Calculated properties

Crystal	Symmetry	Case	Method	Remark	Result	experimental value
rock-salt zirconium mononitride	-	-	optB86b-vdW	without LO-TO splitting	highest Γ-point phonon frequency 495 cm⁻¹	-
cubic calcium titanium oxide (CaTiO3)	Pm-3m	on the lattice of PbTiO3	HSEsol	-	computed E_gap 3.19 eV	unstrained CaTiO3 (Pnma): band gap 3.6 eV (approximate)
trigonal NiPt	P3m1	-1.6% biaxial strain in the (11-20) plane	PET-OMat-S (machine-learned potential)	-	volume per atom 13.3 Å³/atom	-
orthorhombic ordered W0.75Mo0.25SSe	Pmm2	-2% biaxial strain in the (010) plane	PBE+D3(BJ)	-	first-shell W bond distance (max.) 2.513 Å; out-of-plane strain normal to (010) 0.715 %	-
monoclinic PbSi5Ge4C2	Cm	+0.5% biaxial strain in the (001) plane	SCAN	-	computed E_gap 0.00 eV	-
8H-zinc(II) sulfide	-	-3% biaxial strain in the (0001) plane	GGA-PBEsol	without LO-TO splitting	highest Γ-point phonon frequency 357 cm⁻¹	unstrained ZnS (F-43m): highest zone-centre phonon 277 cm⁻¹ (Raman scattering at room temperature)
rock-salt TaC	Fm-3m	-	r²SCAN	-	volume per atom 11.1 Å³/atom	volume 11.04 Å³/atom (diffraction)
orthorhombic ordered In0.5Al0.5P0.5As0.5	Pmm2	-	MACE-MPA-0 (machine-learned potential)	-	volume per atom 24.8 Å³/atom	-
Li2HfWO6	C2	-	CHGNet 0.3.0 (machine-learned potential)	-	volume per atom 12.8 Å³/atom	-
cubic RbPbBr3	Pm-3m	at 2 GPa	GGA-PBE	-	hole effective mass (harmonic mean over directions) 0.128 mₑ	-
monoclinic ordered In0.25Ga0.25Al0.5As0.5Sb0.5	Pm	+1.2% biaxial strain in the (001) plane	GGA-PBE	-	energy difference ΔE with respect to the unstrained lattice 2.549 meV atom⁻¹; average in-plane stress (σ_xx + σ_yy)/2 (tensile > 0) 1.207 GPa	-
tetragonal Ti3VO8	P-4m2	+1.5% uniaxial strain along [001]	MACE-MPA-0 (machine-learned potential)	-	volume per atom 11.8 Å³/atom	-
TaCrMo4N6	P3m1	-	PET-OMat-S (machine-learned potential)	-	ΔH_f -0.57 eV per atom	-
orthorhombic Nb3WO8	Immm	at 10 GPa	GGA-PBEsol	-	first-shell Nb bond distance (max.) 2.054 Å; relative change in volume ΔV/V_0 -3.421 %	-
rock-salt sodium bromide	Fm-3m	at 1.5 GPa	PBE+D3	-	computed E_gap 4.36 eV	NaBr (Fm-3m) at ambient pressure: band gap 7.7 eV (single crystal)
wurtzite AlAs	P63mc	+3% biaxial strain in the (0001) plane, other dimensions held	GW (G₀W₀@PBE)	-	computed direct gap E_g,dir 1.896 eV	unstrained AlAs (F-43m): smallest direct gap 3.02 eV
rock-salt strontium telluride	-	-	GW (G₀W₀@PBE)	-	computed E_gap 3.00 eV	smallest direct gap 3.6 eV (optical spectroscopy)
monoclinic Sn6SiC5	Cm	-	r²SCAN	-	volume per atom 18.6 Å³/atom	-
CsCl-type TiCo	-	-1.5% uniaxial strain along [111]	GGA-PBE	doubtful	volume per atom 13.0 Å³/atom	-
monoclinic ordered ZnSe0.5S0.25Te0.25	Pm	-	GGA-PBEsol	-	shortest S–neighbor distance in the first coordination shell 2.326 Å; first-shell S bond distance (max.) 2.386 Å	-
orthorhombic SiPbN2F2	Cmmm	-	PBE+D3(BJ)	doubtful	density of states within about 0.2 eV of the Fermi energy 0.395 states/eV per atom	-
MnSO4	Cmcm	-0.75% biaxial strain in the (100) plane	GGA-PBE	-	magnetization M 0.83 μB per atom	-
monoclinic ordered Ge0.5Si0.5O2	P2_1	+0.75% biaxial strain in the (001) plane	GGA-PBEsol	-	volume per atom 14.8 Å³/atom	-
rhombohedral ordered CoGe0.25Si0.75	R3	-3.6% biaxial strain in the (10-10) plane	GGA-PBEsol	-	volume per atom 10.5 Å³/atom	-
zircon-type bismuth orthovanadate	-	+2.4% uniaxial strain along [110]	LDA	-	hole effective mass (harmonic mean over directions) 0.755 mₑ; energy difference ΔE with respect to the unstrained lattice 0.669 meV atom⁻¹; axial stress under uniaxial loading (tensile positive) 0.667 GPa	-
SiGe	C2/m	-1.5% biaxial strain in the (100) plane	PBE0@PBE	-	computed direct gap E_g,dir 1.984 eV	-
triclinic V3WO8	P1	on the lattice of Hf3WO8	GGA-PBE	-	magnetization M 0.42 μB per atom	-
LiZnAuSn	F-43m	at 3 GPa	GGA-PBEsol	-	density of states within about 0.2 eV of the Fermi energy 0.224 states/eV per atom; Fermi-surface average of v_F 10.78 10⁵ m/s	-
rhombohedral Ta2MoCo9	R-3m	-	GGA-PBEsol	-	density of states within about 0.4 eV of the Fermi energy 0.981 states/eV per atom	-
hexagonal TaWS4	P-6m2	+3% biaxial strain in the (0001) plane	LDA	-	volume per atom 18.3 Å³/atom	-
TiSnSe4	-	2D slab	r²SCAN	without LO-TO splitting	highest Γ-point phonon frequency 276 cm⁻¹	-
MnFe2Co8Ni	Cmm2	-2.4% biaxial strain in the (001) plane	GGA-PBE	-	magnetization M 1.76 μB per atom	-